Calculated properties

We ran r2SCAN+rVV10 on the zinc selenide ZnSe and found that its volume per atom is 22 Å^3/atom. Experiment gives it a volume of 22.76 Å³/atom (diffraction).